Calculated properties

Si7C4Ge3 [R3m], at 1.5 GPa by rev-vdW-DF2 => atomic volume 14.1 Å^3/atom
SnGe3O8 [Pmmm], -1.5% biaxial strain in the (001) plane by rigid-ion Morse (force field) => atomic volume 9.8 Å^3/atom
monoclinic ordered Sn<sub>0.5</sub>Ge<sub>0.4</sub>Si<sub>0.1</sub> [Cm] by revTPSS => atomic volume 28.4 Å^3/atom
TaMo2ReS8 [No. 25], under biaxial strain of -1.5% in the (010) plane by rev-vdW-DF2 => atomic volume 17.4 Å^3/atom
FeCoB [Amm2] by GGA-PBE => atomic volume 8.8 Å^3/atom
monoclinic Zr<sub>3</sub>CN<sub>2</sub> [C2/m] by GGA-PBEsol => atomic volume 12.1 Å^3/atom
monoclinic InGa<sub>4</sub>AlN<sub>6</sub> [Cm] by PET-OMAD-S (machine-learned potential) => atomic volume 11.9 Å^3/atom
fluorite-type Al<sub>2</sub>Cu by r²SCAN => atomic volume 15.7 Å^3/atom; vs experiment: Al2Cu (I4/mcm): volume = 14.96 Å³/atom (diffraction)